First-principles data

Q: What does revPBE give for a (001)-oriented B-phase vanadium dioxide surface (6.2 Å thick film)?
A: The DOS within ~0.2 eV of EF is 0.332 states/eV per atom, the spin polarization ratio near the Fermi energy is 98.66 % and the largest local spin magnetic moment μ_spin is 1.067 μ_B.

Q: What does PBE give for Ga substituting for Si (site 1 of 5) in Ti4GeSi7 (C2) (4.76% Ga)?
A: The a-axis length is 4.853 Å, the b is 8.328 Å, the c is 8.620 Å, the average of the 10 shortest interatomic distances from the doping site is 2.725 Å and the ΔV_atom/V_atom is 0.804 %.

Q: What does revPBE give for MnCoFeNi₅ (P4/mmm)?
A: The magnetization M is 1.32 μ_B/atom.

Task: estimate the r2SCAN+D4 result for the (110) surface of Se (selenium) (Pbam) (10.9 Å thick film) (remark: doubtful: it includes the strain energy of another functional's geometry).
Answer: surface energy per unit area 0.07 J/m^2
Measurements on Se (P3121) find a mean surface energy of 0.291 J/m² (sessile drop).

Task: estimate the r2SCAN+rVV10 result for Pb substituting for Bi (site 1 of 2) in Bi3Se4 (R-3m) (1 in 12) (remark: doubtful).
Answer: DOS within ~0.4 eV of EF 0.294 states/eV per atom

Task: estimate the PBE result for Cu-site Zn (site 1 of 2) in Cu₂InAlS₄ (I4̄) (1 in every 8 substituted).
Answer: calculated width of the largest electronic gap close to EF 0.554 eV and calculated E_gap (HOMO-LUMO) 0.000 eV

Task: estimate the MACE-MPA-0+D3(BJ) (machine-learned potential) result for Zn-site In in MgZnTe₂ (R3m) (1 in every 7 substituted).
Answer: substitution energy 0.45 eV

Task: estimate the rev-vdW-DF2 result for Se-site P in MoSSe (P6̄m2) (biaxial ε∥ = +2% on (0001), doping level 1/8).
Answer: calculated E_gap (HOMO-LUMO) 0.000 eV

Q: What does LDA give for hexagonal cadmium(II) sulfide?
A: The calculated width of the largest electronic gap close to EF is 0.775 eV and the calculated E_gap (HOMO-LUMO) is 0.775 eV.
Experimentally, CdS (P63mc) has a band gap of 2.5 eV.

Task: estimate the HSE06@PBE result for the (010) surface of scotlandite (lead(II) sulfite) (10.6 Å thick film).
Answer: electron affinity 2.70 eV

Task: estimate the HSE06@PBE result for a sheet of BiInSe2Te (R3m) (1 layer).
Answer: calculated band gap 1.37 eV

Task: estimate the HSE06@PBE result for a (100)-oriented Ga₂AlNP₂ surface (Imm2) (7.2 Å thick film).
Answer: calculated band gap 1.29 eV

Q: What does r2SCAN give for a (101̄0)-oriented wurtzite aluminium phosphide surface (P6₃mc) (13.5 Å thick film)?
A: The calculated smallest direct gap is 2.303 eV.
In experiments on bulk AlP (F-43m), the smallest direct gap is 3.6 eV (298 K).

Q: What does LDA give for a (112̄0)-oriented h-magnesia surface (P6₃/mmc) (7.0 Å thick film)?
A: The ionization potential (IP) is 5.51 eV.
As measured, MgO (Fm-3m) has an ionisation energy of 9.1 eV (UPS).

Q: What does PBE0@PBE give for a (112̄0) slab of CsKBr₂ (thickness ~7 Å, Tl replacing the outermost Cs atoms)?
A: The calculated smallest direct gap is 5.120 eV.

Task: estimate the LDA result for a (110)-oriented ZrGeSi surface (F222) (8.9 Å thick film).
Answer: calculated band gap 0.00 eV

Task: estimate the PBEsol result for O-site Cl in a sheet of VOBr (vanadium(III) oxybromide) (25% Cl doping) (remark: doubtful).
Answer: electron work function 4.87 eV

Task: estimate the PBE result for a (112̄0)-oriented InGaNAs surface (P3m1) (5.6 Å thick film).
Answer: ionization potential (IP) 4.79 eV

Q: What does r2SCAN give for Zn₂Sn₂As₃P (C2)?
A: The formation energy per atom is -0.27 eV atom⁻¹.

Task: estimate the PBEsol result for Si-site Al in beta-silicon nitride (P6₃/m) (1 in every 12 substituted).
Answer: a-axis length 7.672 Å, c 2.923 Å, average of the 4 shortest interatomic distances from the doping site 1.833 Å and ΔV_atom/V_atom 1.614 %

Q: What does PBEsol give for Cd₂As₃I (C2/c)?
A: The a-axis length is 8.410 Å, the b is 9.568 Å and the c is 7.956 Å.
Measurements on it find a = 8.436, b = 9.594, c = 7.952 Å (diffraction structure refinement, on the paper's own axes).

Task: estimate the HSE06 result for the (11-20) surface of HfTiCo2Sb2 (R3m) (8.4 Å film).
Answer: calculated smallest direct gap 0.759 eV

Task: estimate the r2SCAN+rVV10 result for SnO (Pmn21).
Answer: a-axis length 3.312 Å, b 5.770 Å, c 3.953 Å, calculated density 5.921 g/cm³, average distance from each atom to its closest neighbor 2.124 Å and average layer-to-layer distance 5.770 Å
Experiment gives SnO (tP4, P4/nmm) a density of 6.45 g/cm³.

Task: estimate the PBEsol result for a (100)-oriented LaYSi surface (I4/mmm) (6.7 Å thick film).
Answer: surface energy per unit area 1.08 J/m^2